First-principles data

## Ti4S3Se3Te2 (space group P3m1)
LDA results
electronic density of states near the Fermi level (within about 0.4 eV): 0.504 states/eV per atom

## MgZnCdSnSe4 (space group I-4)
MACE-MPA-0 (machine-learned potential) results
remark: doubtful: the cell is unstable against strain in DFT
stiffness matrix element C11: 44.72 GPa
stiffness matrix element C12: 35.07 GPa
stiffness matrix element C13: 35.86 GPa
stiffness matrix element C33: 51.24 GPa
stiffness matrix element C44: -14.56 GPa

## HgCdSn2Se4 (space group C2/m)
PBEsol results
remark: doubtful: this method may have relaxed the cell to another structure than the given one
theoretical band gap: 0.00 eV

## SrHfPd2Al (space group I-4m2)
PBEsol results
remark: without LO-TO splitting
maximum zone-center phonon frequency (no LO-TO splitting): 274 1/cm

## BaSrPb4Te6 (space group C2/m), -2.4% [010] uniaxial strain
rev-vdW-DF2 results
E_strain: 2.725 meV atom⁻¹
σ_uniaxial (tensile > 0): -0.959 GPa

## zinc-blende CdS (space group F-43m), -1% [001] uniaxial strain
r²SCAN results
atomic volume: 25.3 Å^3/atom
experiment: unstrained CdS (F-43m): volume 24.81 Å³/atom (diffraction)

## TaNb3V4Al4 (space group Pmm2), under biaxial strain of -0.5% in the (001) plane
PBEsol results
remark: without LO-TO splitting
maximum zone-center phonon frequency (no LO-TO splitting): 517 1/cm

## RbMoF6 (space group R-3)
HSE06 results
maximum local spin moment: 0.614 μB

## Al2GaPO7 (space group Cm)
SevenNet-0 (machine-learned potential) results
bulk modulus B_0: 157 GPa

## Cu2HgSiSe4 (space group I-42m), under biaxial strain of -1.5% in the (001) plane
HISS+SOC results
theoretical band gap: 1.58 eV

## CsVS2 (space group C2/c)
r²SCAN results
atomic volume: 31.9 Å^3/atom

## BeZnSnSiAs4 (space group I-4)
HSE06 results
max. Γ phonon freq. (computed cell): 493.2 1/cm
Be2SnSiAs4–Zn2SnSiAs4 mixing energy (I-4 endmembers as reference): 22.39 meV atom⁻¹